formula  symmetry  theory  V/N [Å³ per atom]  experimental value
tetragonal VPbOF5  I4  DFT-PBE  20.1  -
orthorhombic CuBiS2  Pnma  HSE06+D3  20.9  volume = 21.85 Å³/atom (diffraction)